DFT results

Compound & Symmetry & System & Functional & Volume [Å³ per atom] & observed \\
\hline
tetragonal Cu2CdSiSe4 & I-4, no. 82 & under biaxial strain of +1.2% in the (001) plane & PET-OMAD-S (machine-learned potential) & 22 & - \\
rhombohedral CrFeO3 & R-3, no. 148 & under uniaxial strain of -1.2% in the [0001] direction & rigid-ion Morse (force field) & 10 & - \\
Pt8In2Sb & P4/mmm & - & PET-OMAD-S (machine-learned potential) & 17 & - \\
tetragonal BaPd2P2 & P4/mmm, no. 123 & - & PET-OMat-S (machine-learned potential) & 21 & - \\
orthorhombic Pd3Nb2Se8 & Pbam, no. 55 & 3 GPa & GGA-PBEsol & 20 & - \\
cubic LaAlO3 & Pm-3m & - & optB88-vdW & 11 & volume 11.08 Å³/atom (diffraction) \\
InGaAl4P6 & C222 & -0.75% uniaxial strain along [010] & GFN1-xTB (tight binding) & 22 & - \\
trigonal Na2PO8Cl & P3, no. 143 & under uniaxial strain of -3% in the [0001] direction & GGA-PBEsol & 26 & - \\
monoclinic CuAsBr4 & C2/m, no. 12 & - & vdW-DF-cx & 26 & - \\
trigonal MoWN2 & P3m1, no. 156 & under biaxial strain of -0.5% in the (10-10) plane & GGA-PBE & 10 & - \\
monoclinic SnSi6Ge7 & C2, no. 5 & under biaxial strain of +1% in the (100) plane & GFN1-xTB (tight binding) & 24 & - \\
Heusler TiFe2Sn & - & under biaxial strain of -1.6% in the (001) plane & PET-OMat-S (machine-learned potential) & 14 & unstrained TiFe2Sn (Fm-3m): volume 14.01 Å³/atom (diffraction) \\